At the RPBE level, A15 Nb₃Pb shows a cell parameter a of 5.404 Å. Experiment gives Nb3Pb (Pm-3n) a = 5.27 Å (Cr3Si type). According to AM05, cubic SrTiO₃ has a cell parameter a of 3.896 Å. When it is measured, a = 3.9 Å (cubic perovskite, ceramic, 298 K, powder XRD). At the r²SCAN+D3 level, Cr₅Si₃ (space group I4/mcm) shows a cell parameter a of 9.133 Å and a cell length c of 4.600 Å. Experiment gives it a = 9.19 Å (tI32). At the BEEF-vdW level, LiGaS₂ (space group Pna2₁) shows a cell parameter a of 6.612 Å, a b of 7.910 Å and a cell length c of 6.311 Å. Measurements on LiGaS2 (Pna21) find a = 6.516, b = 7.864, c = 6.221 Å (powder X-ray diffraction, on the paper's own axes). According to BLYP, PrScO3 (space group Pnma) has a cell parameter a of 5.909 Å, a b of 8.194 Å and a cell length c of 5.696 Å. Experimentally, PrScO3 (Pnma) has a = 5.78, b = 8.024, c = 5.607 Å (orthorhombic perovskite, Pnma setting, powder X-ray diffraction, on the paper's own axes). According to r²SCAN0, barite-type KClO₄ has a cell parameter a of 8.732 Å, a b of 5.641 Å and a cell length c of 7.218 Å. Measurements on it find a = 8.82 Å (oP24, on the paper's own axes). At the r²SCAN0 level, HoRh2 (space group Fd-3m) shows a cell parameter a of 7.408 Å. In experiments on HoRh2 (Fd-3m), a = 7.425 Å (diffraction). At the HSE06+D3 level, Rb (space group Im3̄m) shows a cell parameter a of 5.540 Å. When Rb (Im-3m) is measured, a = 5.59 Å (12 K). At the r²SCAN+rVV10 level, Ta2AlC MAX phase (space group P63/mmc) shows a cell parameter a of 3.068 Å and a cell length c of 13.911 Å. Experiment gives Ta2AlC (P63/mmc) a = 3.07, c = 13.8 Å (MAX phase). According to r2SCAN meta-GGA, Cs₂Sb (space group Pnma) has a cell parameter a of 16.409 Å, a b of 6.455 Å and a cell length c of 11.231 Å. In experiments on it, a = 15.985, b = 6.319, c = 10.995 Å (diffraction, on the paper's own axes). At the rev-vdW-DF2 level, half-Heusler MnNiSb (space group F-43m) shows a cell parameter a of 5.875 Å. Experimentally, it has a = 5.929 Å (C1_b). At the rev-vdW-DF2 level, NaCl-type SrO shows a cell parameter a of 5.154 Å. Experimentally, it has a = 5.14 Å (rock salt, 298 K). At the rev-vdW-DF2 level, KTaO₃ (space group Pm3̄m) shows a cell parameter a of 4.004 Å. In the lab, KTaO3 (Pm-3m) shows a = 3.989 Å (single crystal). According to BEEF-vdW, Eu₃In₂P₄ (space group Pnnm) has a cell parameter a of 6.719 Å, a b of 16.135 Å and a cell length c of 4.334 Å. In experiments on it, a = 6.699, b = 16.097, c = 4.271 Å (90 K, diffraction, on the paper's own axes). According to MS2, La₄Cu₆MnS₁₀ (space group P1̄) has a cell parameter a of 6.544 Å, a b of 7.270 Å, a cell length c of 8.808 Å, an α of 83.41 degrees, a β of 74.28 degrees and an interaxial angle gamma of 89.75 degrees. At the PBE+D3 level, wurtzite MgTe (space group P63mc) shows a cell parameter a of 4.542 Å and a cell length c of 7.385 Å. Experiment gives it a = 4.54, c = 7.39 Å (wurtzite, 298 K). At the BLYP level, IrO₂ (space group P4₂/mnm) shows a cell parameter a of 4.590 Å and a cell length c of 3.214 Å. Experimentally, it has a = 4.49, c = 3.14 Å (rutile). At the RPBE level, TiRh₃ (space group Pm3̄m) shows a cell parameter a of 3.873 Å. In experiments on it, a = 3.823 Å (AuCu3 type, alloys with 73 to 80 at.% Rh). At the RPBE level, orthorhombic CaH₂ shows a cell parameter a of 5.997 Å, a b of 3.626 Å and a cell length c of 6.855 Å. Experiment gives it a = 5.925, b = 3.581, c = 6.776 Å (diffraction, on the paper's own axes). At the vdW-DF2 level, Hg₃AsS₄Cl (space group P6₃mc) shows a cell parameter a of 7.857 Å and a cell length c of 9.410 Å. In experiments on Hg3AsS4Cl (P63mc), a = 7.451, c = 9.003 Å (hexagonal). According to DFT-LDA, HoNiSb (space group F4̄3m) has a cell parameter a of 6.171 Å. Experimentally, it has a = 6.262 Å (powder). At the r²SCANh level, CdCl2-type CoCl2 (space group R-3m) shows a cell parameter a of 3.560 Å and a cell length c of 17.953 Å. Experiment gives CoCl2 (R-3m) a = 3.553, c = 17.39 Å (CdCl2 type). According to DFT-LDA, Y-124 (Ba₂YCu₄O₈) has a cell parameter a of 3.794 Å, a b of 26.434 Å and a cell length c of 3.793 Å. In the lab, Ba2YCu4O8 (Cmmm) shows a = 3.869, b = 27.201, c = 3.839 Å (diffraction, on the paper's own axes). At the rev-vdW-DF2 level, euclase (BeAlSiO₄(OH)) shows a cell parameter a of 4.655 Å, a b of 14.388 Å, a cell length c of 4.807 Å and a β of 100.22 degrees. In the lab, it shows c = 4.633 Å (euclase, monoclinic, single crystal, 300 K, P21/a setting, single-crystal XRD, on the paper's own axes).